Calculated properties

## PtPdSi2 (Pmn21), (100) surface, 7.1 Å film
PBEsol results
surface energy: 1.7 J/m2

## C5HfMo2Ta2 (C2/m)
PBE results
shear modulus (Hill average): 190.7 GPa
Young's modulus (Hill average): 471.3 GPa
Poisson's ratio (Hill average): 0.236
longitudinal speed of sound in a polycrystal: 6.837 km/s
transverse speed of sound in a polycrystal: 4.021 km/s
elastic Debye temperature: 593.8 K

## AlAs3Ga2 (Imm2), (010) surface, 12.1 Å film
HSE06@PBE results
computed smallest direct gap: 2.051 eV

## Ti5Si3C (P63/mcm), neutral Si-on-C antisite, 36-atom cell, from the pure elements
PET-MAD-S 1.6 (machine-learned potential) results
formation energy: 1.8 eV

## In2GaSe2S (Cm), sheet, 2 layers
PBE+D3(BJ) results
computed band gap: 1.2 eV

## As2Ga3P (Imm2), (010) surface, 5.9 Å film
SCAN results
electron affinity: 4.8 eV

## Be3Ni (I4/mmm), (100) surface, 7.8 Å film
PBE results
work function: 4.6 eV

## 2H-copper scandium oxide, (11-20) surface, 8.0 Å film
PBEsol results
electron affinity: 2.1 eV

## NaAlI4 (Pnma), neutral Na vacancy, 24-atom cell
BLYP+D3(BJ) results
remark: doubtful: the moment doesn't fit the electron count, so bands are partly filled on this k-mesh
net spin moment of the cell: 0.743 μB
largest spin moment on one atom: 0.168 μB

## zinc thiochromite (I41/amd), substitutional Mg impurity at the Zn site (Mg_Zn), 1 in 4
PBE results
lattice constant a: 7.123 Å
lattice constant c: 10.08 Å
mean distance from the doped site to its 4 nearest neighbours: 2.423 Å
change in volume per atom: 1.233 %

## O6SnSr2Ti (I4/m)
PBEsol results
formation energy: -2.8 eV/atom

## ordered Si0.5Ge0.5 (C2/m), (001) surface, 6.7 Å film, hydrogen-capped
PBEsol results
distance between the film's outermost nuclei other than H: 6.491 Å
shortest distance between two atoms other than H: 2.348 Å

## molybdenum mononitride (P63/mmc)
revPBE results
density of states within about 0.4 eV of the Fermi level: 0.446 states/eV per atom

## LiO5SiTa (C2/c)
SevenNet-l3i5 (machine-learned potential) results
volume: 12 Å³/atom
measured: LiO5SiTa (P21/c): volume = 11.91 Å³/atom (diffraction)

## Ge2N2O (Imm2), (110) surface, 11.8 Å film
HSE06@PBE results
computed smallest direct gap: 3.095 eV

## 2H-SSeW (P63mc), sheet, 1 layer
LDA results
electron effective mass: 0.28 m_e